First-principles data

crystal; symmetry; case; theory; remark; theoretical band gap [eV]; expt.
GaAl4As3Sb2; R3m; (11-20) surface, 6.2 Å film; PBEsol; doubtful: the gap is so narrow that the bands may be crossed or inverted; 0.1; -
Al3PAsSb (010); Cm, #8; film 4.1 angstroms in thickness; HSE06@PBE; -; 2.5; -
β-Ga2O3; C2/m, #12; -; PBE; -; 2.3; band gap 4.6 eV (β)
Zr2SSe2Te; Pm; -; SCAN; -; 0.0; -
K2AgBi; Cmcm, #63; -; HSE06@PBE; -; 1.2; -
Hf4C3N (11-20); R-3m, #166; film 4.9 angstroms in thickness; PBEsol; -; 0.0; -
PbSn4Se5; I4/mmm; (100) surface, 8.5 Å film; HSE03; -; 1.1; -
beta-GaSe; P63/mmc, #194; -; HSE06; -; 1.7; band gap 2.0 eV
3R-WS2; R3m, #160; -; GW (G0W0 from PBE); -; 1.4; optical gap 2.07 eV (3R)
InGa2Al2Sb5 (11-20); R3m, #160; film 8.8 angstroms in thickness; LDA; -; 0.7; -
TiN (001); -; film 10.4 angstroms in thickness; r2SCAN; -; 0.0; bulk TiN (rock-salt (B1), Fm-3m): band gap 0 eV (a metal, no gap)
ilmenite-type MgSnO3 (11-20); -; film 10.5 angstroms in thickness; HSE06@PBE; -; 3.1; MgSnO3 (phase not stated): optical gap 3.38 eV (film, direct allowed, spray-deposited from 1:1 Mg:Sn solution, annealed at 500 C, Tauc plot)
MgPbO2; P4mm, #99; -; PBE0@PBE; -; 3.4; -
RuCoNiSi6 (100); Imm2, #44; film 3.8 angstroms in thickness; PBE; -; 0.0; -
CuPt-ordered InGaP2 (11-20); -; film 4.0 angstroms in thickness; PBE0@PBE; -; 3.3; bulk InGaP2 (R3m): band gap 1.8 eV (spontaneously ordered sample, approximate value)
InGaN2; Cm, #8; -; HSE06@PBE; -; 1.3; In0.5Ga0.5N (alloy, wurtzite, P63mc): band gap 1.75 eV (film, 295 K, optical absorption)